According to r²SCAN, a neutral W-site vacancy in RuWHfC in P-6m2 (32-atom supercell) has an average nearest-neighbor outward relaxation at the defect site of 0.014 Å and a maximum displacement of a host atom from its unrelaxed position of 0.165 Å.

According to r²SCAN, a (110) slab of GaRuMnTa in F-43m (4.3 Å thick) has a vacuum work function of 4.39 eV.

At the r2SCAN+SOC level, Pt$_{8}$Nb in I4/mmm shows a calculated bandgap of 0.00 eV.

According to r²SCAN, a neutral Cu vacancy (next to 12 Cu) in Cu7Al in Fm-3m (32-atom cell) has an average nearest-neighbor outward relaxation at the defect site of -0.027 Å and a maximum displacement of a host atom from its unrelaxed position of 0.027 Å.

According to HSE, a neutral Ir-on-Ga antisite defect (next to 4 Ga, 2 Hf and 8 Ir) in Ga$_{5}$Ir$_{6}$Hf in Immm (relative to the pure elements, supercell of 24 atoms) (remark: doubtful: it includes the strain energy of another functional's geometry) has an E$_{form}$ of 2.63 eV.

According to HLE17, In-site Au in CuAu-ordered InCuS$_{2}$ in P-4m2 (1-in-8 replacement) (remark: doubtful: the moment doesn't fit the electron count, so bands are partly filled on this k-mesh) has a calculated maximum gap around the Fermi energy of 0.775 eV and a calculated highest occupied to lowest unoccupied eigenvalue gap of 0.000 eV. Experiment gives undoped InCuS2 (chalcopyrite, I-42d) a band gap of 1.53 eV (single crystal, 300 K, spectroscopic ellipsometry).

At the MACE-MPA-0 (machine-learned potential) level, As-site Se in a sheet of AsP$_{3}$ (1-in-12 replacement) shows an energy of substitution of 0.19 eV.

At the r²SCAN level, Zr-site Y in Ta$_{2}$ZrSiC$_{4}$ in P3m1 (1-in-4 replacement) shows an energy of substitution of 0.68 eV.

According to OFR2, Te-site Sb in Hg$_{2}$CdSe$_{2}$Te in Cm (1-in-6 replacement) (remark: doubtful: it includes the strain energy of another functional's geometry) has an energy of substitution of 1.33 eV.

According to GGA-PBEsol, Zr substituting for Pd in pyrite-type PdN2 in Pa-3 (1 in 16) has an energy of substitution of -2.49 eV.

According to HSE, chalcopyrite AgGaSe2 in I-42d has a calculated maximum gap around the Fermi energy of 1.403 eV and a calculated highest occupied to lowest unoccupied eigenvalue gap of 1.403 eV. As measured, it has a band gap of 1.83 eV.

According to GGA-PBEsol, a (100) slab of Fe$_{2}$Ce$_{2}$O$_{3}$S$_{2}$ in I4/mmm (7.8 Å thick) has a total magnetic moment per atom of 0.50 μ_B/atom.

At the MS-PBEl level, Co3AgCu3 in R3m shows a calculated bandgap of 0.00 eV.

At the optB88-vdW level, Zr-site Hf in ZrTe$_{3}$ in P2$_{1}$/m (1-in-8 replacement) (remark: doubtful) shows a D(E) averaged from about 0.4 eV below to about 0.4 eV above E$_{F}$ of 0.308 states/eV per atom.

According to PBEsol+DMFT, SrNiF4 in Cmc21 (remark: not the ground state) has a maximum long-time d-shell magnetic moment in the paramagnetic phase of 1.931 Bohr magnetons and a largest equal-time local magnetic moment of any d shell of 1.948 Bohr magnetons.

According to r²SCAN, a (100) slab of CdSbP in C2 (4.4 Å thick) has a calculated E$_{g}$ (direct) of 1.241 eV.